Simulation summary

Task: estimate the PBE result for FeCo2Pt (space group Fm-3m).
Answer: calculated band-gap energy 0.00 eV

Q: What does optB88-vdW give for W$_2$O$_3$Se$_3$ (space group Cmm2) (under 2 GPa pressure)?
A: The calculated band-gap energy is 0.00 eV.

Q: What does rev-vdW-DF2 give for TiNbMo$_2$ (space group Imm2) (biaxially strained by +0.8% in the (001) plane)?
A: The calculated band-gap energy is 0.00 eV.

Task: estimate the r2SCAN result for Sr$_3$Zr$_2$O$_7$ (space group I4/mmm) (lattice parameters set to Sr$_3$Ru$_2$O$_7$ values).
Answer: calculated band-gap energy 4.05 eV

Q: What does HSE06@PBE give for α-WO$_3$ (space group P4/nmm) (biaxially strained by -0.75% in the (001) plane)?
A: The calculated band-gap energy is 2.22 eV.
Measurements on unstrained WO3 (P21/c) find a band gap of 2.75 eV.

Task: estimate the LDA result for GaScN$_2$ (space group P4/mmm).
Answer: calculated band-gap energy 0.00 eV

Q: What does PBE give for BaPbZr2O6 (space group Pmm2) (-2.4% uniaxial strain along [100])?
A: The calculated band-gap energy is 3.49 eV.

Q: What does LDA give for rock salt LiBr?
A: The calculated band-gap energy is 4.86 eV.
Experimentally, it has a band gap of 7.6 eV (rock salt, mostly low-temperature values).

Task: estimate the LAK result for InB$_2$N$_3$ (space group Cm).
Answer: calculated band-gap energy 2.88 eV

Task: estimate the AM05 result for ZrGeSi$_2$O$_8$ (space group I$\bar{4}$) (+1.5% biaxial strain parallel to (001), zero out-of-plane strain).
Answer: calculated band-gap energy 2.05 eV

Q: What does PBEsol give for GaAlSe3 (space group Pmn21)?
A: The calculated band-gap energy is 0.54 eV.

Q: What does mBJ give for thenardite-type Ag$_2$SO$_4$ (biaxially strained by -2% in the (100) plane)?
A: The calculated band-gap energy is 3.40 eV.
Measurements on unstrained Ag2SO4 (orthorhombic, Fddd) find a band gap of 3.86 eV (powder, 300 K, UV-vis-NIR diffuse reflectance).

Task: estimate the PBEsol result for V2C (space group Fd-3m) (on the lattice of Ti2C).
Answer: calculated band-gap energy 0.00 eV
In experiments on unstrained VC0.5 (alloy, orthorhombic, Pbcn), the band gap is 0 eV (a metal, no gap).

Task: estimate the HSE06 result for HgP2 (space group P21/c).
Answer: calculated band-gap energy 0.77 eV

Task: estimate the LDA result for cubic perovskite SrZrO$_3$.
Answer: calculated band-gap energy 3.27 eV

Task: estimate the rev-vdW-DF2 result for ReW3Se6Te2 (space group Pmm2).
Answer: calculated band-gap energy 0.00 eV

Task: estimate the PBEsol result for WP$_2$ (space group C2/m) (biaxially strained by +0.5% in the (010) plane).
Answer: calculated band-gap energy 0.00 eV
Experiment gives unstrained WP2 (Cmc21) a band gap of 0 eV (a metal, no gap).

Task: estimate the r2SCAN result for Rh2P (space group Pnma).
Answer: calculated band-gap energy 0.00 eV
Measurements on Rh2P (C1, Fm-3m) find a band gap of 0 eV (a metal, no gap).

Q: What does PBEsol give for GdFeO3 (gadolinium orthoferrite) (space group Pm-3m, cubic) (under 20 GPa)?
A: The calculated band-gap energy is 0.00 eV.
When GdFeO3 (Pnma) at ambient pressure is measured, the band gap is 2.21 eV (powder, UV-vis absorption).

Task: estimate the B3LYP+D3(BJ) result for TiSiC2 (space group Cm) (+2.4% biaxial strain in the (001) plane).
Answer: calculated band-gap energy 2.11 eV

Task: estimate the GW (G0W0@PBE) result for CaMg$_2$Bi$_2$ (space group P$\bar{3}$m1) (uniaxially strained by +3% along [0001]).
Answer: calculated band-gap energy 1.04 eV

Task: estimate the PBE+D3(BJ) result for an isolated sheet of BiSb$_3$S$_6$ (+1.6% in-plane biaxial strain).
Answer: calculated band-gap energy 0.67 eV

Task: estimate the HSE06+D3(BJ) result for GaN (space group P6$_3$/mmc).
Answer: calculated band-gap energy 2.39 eV
Experimentally, GaN (phase not stated) has a band gap of 3.5 eV (300 K, direct, approximate).

Q: What does HSE06@PBE give for MgZnO$_2$ (space group P4/mmm)?
A: The calculated band-gap energy is 3.72 eV.
Measurements on Mg0.5Zn0.5O (alloy) find a band gap of 4.5 eV (film).

Task: estimate the PBE0@PBE result for In2Ge2O7 (space group Fd-3m) (at 4.5 GPa).
Answer: calculated band-gap energy 3.96 eV
Experiment gives In2Ge2O7 (C2/m) at ambient pressure a band gap of 4.43 eV.

Q: What does LDA give for Sn$_4$S$_7$Se (space group P3m1) (+2.4% biaxial strain parallel to (0001), zero out-of-plane strain)?
A: The calculated band-gap energy is 0.80 eV.

Q: What does r²SCANh give for Sc$_4$InN$_5$ (space group C2/m)?
A: The calculated band-gap energy is 1.74 eV.

Q: What does PW91 give for Zr$_2$Ni$_2$Ge$_3$Si (space group Pm) (+1.8% shear, axes [100] and [010])?
A: The calculated band-gap energy is 0.00 eV.

Task: estimate the HSE06@PBE result for MgSiO$_3$ (space group C2/m).
Answer: calculated band-gap energy 6.50 eV
When MgSiO3 (enstatite, Pbca) is measured, the band gap is 8.8 eV (300 K, normal-incidence specular reflectance).

Q: What does PBE give for InGaAl2O6 (space group #146)?
A: The calculated band-gap energy is 2.96 eV.

Q: What does PBEsol give for InGaO$_3$ (space group R32) (biaxially strained by -2% in the (0001) plane)?
A: The calculated band-gap energy is 1.76 eV.
In experiments on unstrained InGaO3 (β-Ga2O3 type, C2/m), the band gap is 3.3 eV (approximate).

Q: What does HSE06 give for MgCd$_2$ZnO$_4$ (space group P3m1)?
A: The calculated band-gap energy is 1.50 eV.